DFT results

crystal & space group & system & functional & result & measured \\
\hline
AsBiRb$_6$ & P4/mmm, tetragonal & - & PBE & lattice constant a 6.269 Å; lattice constant c 8.952 Å; density 3.760 g/cm³; mean distance to the nearest neighbour 3.825 Å; shortest distance from Rb to its first shell of neighbours 3.797 Å; longest distance from Rb to its first shell of neighbours 4.665 Å & - \\
ordered CdSe$_{0.5}$Te$_{0.5}$ & R3m, rhombohedral & - & PBEsol & lattice constant a 4.450 Å; lattice constant c 21.80 Å; density 5.748 g/cm³; mean distance to the nearest neighbour 2.681 Å; shortest distance from Cd to another atom 2.633 Å & - \\
Bi$_2$Se & P-3m1, trigonal & +3.6% uniaxial strain along [11-20] & PBE+D3(BJ) & lattice constant a 4.169 Å; lattice constant c 23.77 Å; density 9.011 g/cm³; mean distance to the nearest neighbour 3.020 Å; shortest distance from Se to its first shell of neighbours 2.935 Å; longest distance from Se to its first shell of neighbours 3.239 Å & - \\
ordered K$_{1.5}$Li$_{1.5}$P$_{0.5}$As$_{0.5}$ & R3m, rhombohedral & -0.8% biaxial strain in the (0001) plane & PBEsol & lattice constant a 5.809 Å; lattice constant c 21.79 Å; density 1.908 g/cm³; mean distance to the nearest neighbour 2.770 Å; shortest distance from K to its first shell of neighbours 3.233 Å; longest distance from K to its first shell of neighbours 4.031 Å & - \\
Cd4SeSTe2 & Pm & +2.4% biaxial strain in the (001) plane & r2SCAN & lattice constant a 7.445 Å; lattice constant b 4.548 Å; lattice constant c 7.506 Å; density 5.331 g/cm³; mean distance to the nearest neighbour 2.673 Å; shortest distance from S to its first shell of neighbours 2.574 Å & - \\
titanium orthosilicate (TiSiO$_4$) & P-6m2, hexagonal & +3% uniaxial strain along [1-100] & LDA & lattice constant a 5.657 Å; lattice constant c 8.933 Å; density 1.921 g/cm³; mean distance to the nearest neighbour 1.655 Å; shortest distance from Ti to its first shell of neighbours 1.784 Å; longest distance from Ti to its first shell of neighbours 1.802 Å & - \\
ordered ZnSe$_{0.5}$Te$_{0.5}$ & P3m1, trigonal & - & PBE & lattice constant a 4.201 Å; lattice constant c 6.900 Å; density 5.310 g/cm³; mean distance to the nearest neighbour 2.532 Å & - \\
Cd2STe & P3m1 & +0.5% uniaxial strain along [11-20] & PBEsol & lattice constant a 4.355 Å; lattice constant c 14.26 Å; density 5.430 g/cm³; mean distance to the nearest neighbour 2.624 Å; shortest distance from Cd to its first shell of neighbours 2.518 Å; longest distance from Cd to its first shell of neighbours 2.825 Å & - \\
B$_6$C$_4$CrY$_2$ & Pbam, orthorhombic & - & PBE & lattice constant a 5.694 Å; lattice constant b 11.32 Å; lattice constant c 3.753 Å & - \\
IrRh$_2$Sn & I4/mmm, tetragonal & +3.6% uniaxial strain along [001] & r2SCAN & lattice constant a 3.941 Å; lattice constant c 7.972 Å; density 13.86 g/cm³; mean distance to the nearest neighbour 2.787 Å; shortest distance from Rh to its first shell of neighbours 2.787 Å; longest distance from Rh to its first shell of neighbours 2.803 Å & - \\
1T-tantalum(IV) selenide & - & -2% biaxial strain in the (0001) plane & rev-vdW-DF2 & lattice constant a 3.400 Å; lattice constant c 6.354 Å; density 8.848 g/cm³; mean distance to the nearest neighbour 2.595 Å; shortest distance from Ta to its first shell of neighbours 2.595 Å; longest distance from Ta to its first shell of neighbours 2.595 Å & unstrained TaSe2 (1T, P-3m1): a = 3.477, c = 6.272 Å, density 8.569 g/cm³ \\
N$_2$NiSi & P3m1, trigonal & - & PBEsol & lattice constant a 2.898 Å; lattice constant c 5.351 Å; density 4.899 g/cm³; mean distance to the nearest neighbour 1.778 Å; shortest distance from Si to its first shell of neighbours 1.733 Å; longest distance from Si to its first shell of neighbours 1.783 Å & - \\
cubic palladium diselenide & - & - & r2SCAN & lattice constant a 6.237 Å; density 7.239 g/cm³; mean distance to the nearest neighbour 2.465 Å & PdSe2 (distorted pyrite-type orthorhombic, Pbca): density 6.77 g/cm³ \\
ordered Hf$_{0.5}$Ti$_{0.5}$O$_2$ & P-4m2, tetragonal & - & r2SCAN & lattice constant a 3.476 Å; lattice constant c 5.160 Å; density 7.732 g/cm³; mean distance to the nearest neighbour 1.976 Å; shortest distance from Ti to its first shell of neighbours 1.953 Å; longest distance from Ti to its first shell of neighbours 1.953 Å & Hf0.5Ti0.5O2 (Pbcn): density 7.21 g/cm³ \\
Sn3GeTe3Se & R3m & -1% biaxial strain in the (0001) plane & PBEsol & lattice constant a 8.569 Å; lattice constant c 10.99 Å; density 6.350 g/cm³; mean distance to the nearest neighbour 2.840 Å; shortest distance from Sn to its first shell of neighbours 2.839 Å; longest distance from Sn to its first shell of neighbours 3.325 Å & - \\
orthorhombic zinc germanium dinitride & - & - & PBE & lattice constant a 5.518 Å; lattice constant b 6.499 Å; lattice constant c 5.254 Å; density 5.853 g/cm³; mean distance to the nearest neighbour 1.924 Å; shortest distance from N to its first shell of neighbours 1.881 Å & a = 5.45 Å (powder, neutron diffraction, on the paper's own axes) \\